Crystal; Space group; System; Functional; Remark; Result; experimental value
GeSi3O8; Cmmm, no. 65; -2.25% uniaxial strain along [010]; DFT-PBE; -; "cell parameter a 6.032 angstrom; lattice constant b 5.961 angstrom; lattice parameter c 5.536 angstrom; crystallographic density Dx 4.753 g/cm3; average distance from each atom to its closest neighbor 1.793 angstrom; shortest bond length from Si to its first coordination sphere 1.782 angstrom"; -
magnesium germanium nitride (MgGeN2); P3m1, no. 156; -; DFT-PBE; without LO-TO splitting; top zone-centre optical mode 791 cm⁻¹; -
NiZn5O6; P3m1; +2% biaxial strain in the (0001) plane, other dimensions held; rigid-ion Morse (force field); -; "strain energy per atom 9.559 meV atom⁻¹; average in-plane stress (tensile positive) 6.256 GPa"; -
ilmenite-type manganese metagermanate; R-3, no. 148; -; DFT (LDA); -; maximum site-projected spin moment 4.333 Bohr magnetons; ordered moment = 4.6 μB (for Mn, 4.2 K, time-of-flight neutron powder diffraction)
lanthanum tantalate (LaTaO4); P-4m2, no. 115; -; PET-OMat-S (machine-learned potential); -; volume 12.7 Å3/atom; LaTaO4 (Cmc21): volume = 13.72 Å³/atom (diffraction)
MnPtAgPb; F-43m, no. 216; -; DFT-PBE; -; "DOS within ~0.2 eV of EF 0.397 states/eV per atom; average vF 6.322 10⁵ m/s; spin polarization around the Fermi energy -21.67 %; maximum site-projected spin moment 4.375 Bohr magnetons"; -
SnGe4STe4; R3m, no. 160; +0.75% biaxial strain in the (11-20) plane; rev-vdW-DF2; -; "strain energy per atom 0.660 meV atom⁻¹; average in-plane stress (tensile positive) 0.573 GPa"; -
Li8HfO6; R-3, no. 148; +2.4% biaxial strain in the (0001) plane; PET-OMAD-S (machine-learned potential); -; "strain energy per atom 5.992 meV atom⁻¹; average in-plane stress (tensile positive) 4.349 GPa"; -